Simulation summary

LaC6 [Pm-3m] (on the lattice of LaB6) was studied in r2SCAN, where its computed energy band gap equals 0.0 eV.

Within PBEsol, Si2N2O [Cmc21] (-1.5% biaxial strain in the (001) plane) is found to have an E$_{strain}$ of 5.553 meV per atom and a mean in-plane normal stress in the tension-positive convention of -4.562 GPa.

Within r2SCAN, 2H-Si (remark: doubtful: it includes the strain energy of another functional's geometry) is found to have an energy per atom referenced to the I$\bar{4}$3m structure of -95.30 meV per atom.

A two-dimensional structure of YCl$_3$ (biaxial in-plane strain ε = +1.5%) was studied in r2SCAN (remark: without LO-TO splitting), where its top zone-centre optical mode equals 305 cm^-1.

YAgCr$_3$O$_8$ [P3m1, no. 156] was studied in PBE+U, where its lattice constant a equals 5.884 Å and its c-axis length equals 5.350 Å.

Sc$_8$AlInN$_{10}$ [P4/m, no. 83] (applied [110]–[001] shear of +1.5%) was studied in PBEsol, where its computed energy band gap equals 0.5 eV.

MgIn$_2$GeO$_6$ [R3, no. 146] was studied in PBE+D3, where its volume per atom equals 11 A^3/atom.

YScAl$_2$O$_6$ [P$\bar{3}$m1, no. 164] was studied in MACE-MPA-0 (machine-learned potential) (remark: without LO-TO splitting), where its top zone-centre optical mode equals 790 cm^-1.

GaAl3N4 [P-43m] (-0.8% biaxial strain in the (001) plane) was studied in HSE06@PBE, where its computed lowest direct band-gap energy E$_{dir}$ equals 4.643 eV. Experiment gives Al0.75Ga0.25N (alloy, wurtzite, P63mc) a band gap of 5.25 eV (film, 300 K, deep-UV photoluminescence).

Mg$_2$ZnO$_3$ [P$\bar{3}$m1, no. 164] (uniaxial ε_[0001] = -3.6%, ε$_⊥$ = 0) was studied in PBE, where its static k value equals 13.

Cu$_2$NI [I$\bar{4}$m2, no. 119] was studied in PBE, where its electronic density of states near the Fermi level (within about 0.2 eV) equals 0.648 states/eV per atom and its mean magnitude of the group velocity on the Fermi surface equals 3.435 10⁵ m/s.

Within PBEsol, ScGaN$_2$O$_8$ [P$\bar{4}$, no. 81] is found to have an electron effective mass m* of 2.54 m_0.